## Mg3 Ru2 (space group #213)
GGA-PBEsol results
unit cell dimension a: 6.883 Å
ρ_calc: 5.604 g/cc
nearest-neighbor distance averaged over all atoms: 2.688 Å
shortest interatomic distance d_min: 2.530 Å
experimental value: a = 6.929 Å (diffraction)

## Hg1 S3 Se1 Zn3 (space group #156)
GGA-PBE results
unit cell dimension a: 3.959 Å
c lattice constant: 13.24 Å

## O3-potassium chromium disulfide
GGA-PBE results
unit cell dimension a: 3.668 Å
c lattice constant: 21.25 Å
experimental value: a = 3.62, c = 21.2 Å (F5_1 type)

## Zn6SeS2Te3 (space group P31m), Al substituting for Zn (next to 2 S, 1 Se and 1 Te), 1 in 18
GGA-PBEsol results
unit cell dimension a: 7.096 Å
c lattice constant: 6.662 Å
doped-site bond distance d_avg, averaged over the 4 nearest neighbours: 2.486 Å
volume change per atom: 1.032 %

## C3 Ge1 Si4 (space group #215)
GGA-PBEsol results
unit cell dimension a: 4.654 Å

## ordered Zr0.5Ti0.5Si (space group #31), Hf incorporated on the Zr sublattice (HfZr), 12.5% Hf
GGA-PBE results
unit cell dimension a: 3.725 Å
cell length b: 6.765 Å
c lattice constant: 5.179 Å
doped-site bond distance d_avg, averaged over the 7 nearest neighbours: 2.769 Å
volume change per atom: -0.243 %

## Au1 Pd1 (space group #166), under -0.5% of biaxial strain in the (0001) plane ({111} on the underlying cubic axes)
GGA-PBEsol results
unit cell dimension a: 2.818 Å
c lattice constant: 13.70 Å

## Cu10 Hf1 Sr1 (space group #191)
r²SCAN results
unit cell dimension a: 4.963 Å
c lattice constant: 8.136 Å

## Al1 Ga4 In2 Sb7 (space group #160), Se incorporated on the Sb sublattice (SeSb) (site 2 of 7), 14.3% Se
GGA-PBE results
unit cell dimension a: 4.502 Å
c lattice constant: 75.57 Å
doped-site bond distance d_avg, averaged over the 4 nearest neighbours: 2.691 Å
volume change per atom: -0.906 %

## Al1 As4 Ga2 In1 (space group #6)
GGA-PBE results
unit cell dimension a: 7.174 Å
cell length b: 4.145 Å
c lattice constant: 7.179 Å

## Cs2SnBr2I4 (space group Imm2)
GGA-PBE results
unit cell dimension a: 8.416 Å
cell length b: 11.80 Å
c lattice constant: 8.342 Å
ρ_calc: 4.216 g/cc
nearest-neighbor distance averaged over all atoms: 3.101 Å
shortest interatomic distance d_min: 2.671 Å

## Ag1 Au1 In1 (space group #160)
GGA-PBEsol results
unit cell dimension a: 3.086 Å
c lattice constant: 20.37 Å
ρ_calc: 12.45 g/cc
nearest-neighbor distance averaged over all atoms: 2.859 Å
shortest interatomic distance d_min: 2.848 Å

## ilmenite-type zinc metasilicate (space group #148)
GGA-PBE results
unit cell dimension a: 4.808 Å
c lattice constant: 14.01 Å
ρ_calc: 5.026 g/cc
nearest-neighbor distance averaged over all atoms: 1.834 Å
mean Zn–neighbor distance (3 nearest neighbors): 1.998 Å
experimental value: a = 4.746, c = 13.757 Å (ilmenite), density = 5.253 g/cm³ (ilmenite, X-ray density, powder X-ray diffraction)

## C1 N1 Nb1 Ta1 (space group #156), O incorporated on the N sublattice (ON), under -0.5% of biaxial strain in the (0001) plane, 25% O
GGA-PBE results
unit cell dimension a: 3.020 Å
c lattice constant: 5.556 Å
doped-site bond distance d_avg, averaged over the 6 nearest neighbours: 2.283 Å
volume change per atom: 0.789 %

## Ag1 Al2 Cu1 O4 (space group #187)
GGA-PBE results
unit cell dimension a: 2.907 Å
c lattice constant: 11.91 Å
ρ_calc: 5.513 g/cc
nearest-neighbor distance averaged over all atoms: 1.944 Å
shortest interatomic distance d_min: 1.892 Å

## Bi1 Sb1 Te2 (space group #156)
PBE+D3(BJ) results
unit cell dimension a: 4.360 Å
c lattice constant: 23.55 Å

## trigermanium tetranitride (Ge3N4) (space group #220), Bi incorporated on the Ge sublattice (BiGe), 8.33% Bi
GGA-PBEsol results
unit cell dimension a: 6.934 Å
doped-site bond distance d_avg, averaged over the 4 nearest neighbours: 2.173 Å
volume change per atom: 4.273 %

## ordered Hf0.6Zr0.4N (space group #12)
GGA-PBEsol results
unit cell dimension a: 10.62 Å
cell length b: 3.193 Å
c lattice constant: 7.825 Å
∠(a, c) of the conventional cell: 119.6 deg

## Ge1 Mn2 Ru1 (space group #216)
GGA-PBEsol results
remark: doubtful
unit cell dimension a: 5.819 Å
ρ_calc: 9.557 g/cc
nearest-neighbor distance averaged over all atoms: 2.520 Å
mean Ge–neighbor distance (8 nearest neighbors): 2.520 Å

## Al2 Cu1 Ni1 (space group #123), Au incorporated on the Cu sublattice (AuCu), 12.5% Au
GGA-PBEsol results
unit cell dimension a: 2.903 Å
c lattice constant: 5.927 Å
doped-site bond distance d_avg, averaged over the 8 nearest neighbours: 2.626 Å
volume change per atom: 1.747 %

## Cd5 F5 Li1 O3 (space group #160), Ga incorporated on the Cd sublattice (GaCd) (next to 1 F and 3 O), 1 in 10
GGA-PBEsol results
unit cell dimension a: 6.567 Å
c lattice constant: 16.18 Å
doped-site bond distance d_avg, averaged over the 4 nearest neighbours: 1.892 Å
volume change per atom: -3.684 %

## Lu1 Se2 Tl1 (space group #166)
r²SCAN results
unit cell dimension a: 4.083 Å
c lattice constant: 23.28 Å
experimental value: a = 4.066, c = 23.177 Å (powder XRD)

## ordered Sc0.75Al0.25N (space group #47), C incorporated on the N sublattice (CN) (site 2 of 3), under +0.75% of biaxial strain in the (100) plane ({110} on the underlying cubic axes), 1 in 16
GGA-PBEsol results
unit cell dimension a: 3.096 Å
cell length b: 4.450 Å
c lattice constant: 6.210 Å
doped-site bond distance d_avg, averaged over the 6 nearest neighbours: 2.186 Å
volume change per atom: 0.420 %

## As1 Na2 Sb1 Zn2 (space group #99), Li incorporated on the Zn sublattice (LiZn), 12.5% Li
GGA-PBEsol results
unit cell dimension a: 4.223 Å
c lattice constant: 7.308 Å
doped-site bond distance d_avg, averaged over the 4 nearest neighbours: 2.668 Å
volume change per atom: -0.400 %